Computed values

## SnS, doped with 10^19.95 cm⁻³ Na, grown at 300 °C with anion share 0.98
VASP (PBEsol with hybrid band edges) results
log₁₀ of the free-hole density n<sub>h</sub> in cm⁻³: 19.95
acceptor energy level: 0.00140 eV
decimal logarithm of the compensation charge density in cm⁻³: 14.2
supersaturation of the dopant: 0.0706 eV

## Al<sub>2</sub>Nb<sub>2</sub>O<sub>15</sub>Re<sub>2</sub> (space group R-3m, rhombohedral)
r2SCAN meta-GGA results
volumetric mass density: 3.88 g/cm³
atomization energy per atom: 6.13 eV per atom

## GeI<sub>2</sub> (germanium(II) iodide) (space group R-3, rhombohedral)
r²SCAN+D4 results
E<sub>f</sub>: -0.27 eV per atom
lab value: GeI2 (P-3m1): formation enthalpy = -88.002 kJ/mol (298 K)

## GaAs–GaSb alloy (8% GaSb) doped with Zn to 10^19.35 cm⁻³, grown at 500 °C, anion share 0.6 and a hydrogen partial pressure of 10^−1 bar, with a post-growth anneal at 400 °C
VASP (PBEsol with hybrid band edges) results
log₁₀ of the free-hole density n<sub>h</sub> in cm⁻³: 19.35
acceptor energy level: 0.0214 eV
decimal logarithm of the compensation charge density in cm⁻³: 16.43
supersaturation of the dopant: -0.0229 eV

## KIr2B2 (space group I4/mmm)
r²SCAN+rVV10 results
E<sub>f</sub>: -0.28 eV per atom

## NaLiMoO4 (space group R-3)
r2SCAN meta-GGA results
volume: 15.5 Å^3/atom

## AgBr<sub>2</sub>Na (space group R-3m, rhombohedral)
r²SCAN+rVV10 results
magnetic moment per atom: 0.00 μB/atom

## RbOH (rubidium hydroxide) (space group Pnma, orthorhombic)
HSE06 hybrid DFT results
calculated E<sub>gap</sub>: 5.32 eV

## NbPS (space group Immm, orthorhombic), compare: mixture
DFT-LDA results
LDA equilibrium volume: 15.53 Å^3/atom
E<sub>form</sub> calculated within the LDA: -0.986 eV per atom
lab value: volume = 16.08 Å³/atom (diffraction)

## NV⁻ (diamond host, strain (+2, +2, +2)%)
Our DFT code (r²SCAN) results
zero-phonon transition energy: 1.867 eV
HR factor S: 2.34
Stark difference dipole along z: 2.14 D

## CaGa2O4 (space group Cmcm)
r2SCAN meta-GGA results
magnetic moment per atom: 0.00 μB/atom

## HfO<sub>4</sub>Pb (space group P-42<sub>1</sub>m, tetragonal)
r²SCAN+rVV10 results
E<sub>f</sub>: -2.39 eV per atom

## MgI<sub>2</sub> (magnesium diiodide) (space group P-3m1, trigonal)
r2SCAN meta-GGA results
electronic dielectric permittivity ε<sub>el</sub> (r2SCAN meta-GGA): 3.58

## H<sub>3</sub>CO–Si(O)(O)–Si–NH<sub>2</sub> surface dimer under +0.5% strain
VASP (PBE, half hole) results
O 1s CLS: 0.57 eV
Si 2p chemical shift for the left atom: 2.72 eV
Si 2p core-level shift of the right atom: 0.87 eV

## HRh<sub>3</sub>Ti (space group Pm-3m, cubic)
r²SCAN+rVV10 results
calculated E<sub>gap</sub>: 0.00 eV

## Cs<sub>2</sub>F<sub>6</sub>Pd (space group Fm-3m, cubic)
DD-r²SCANH with spin-orbit coupling results
DD-r2SCANH minimum direct gap minus fundamental gap: 0.11 eV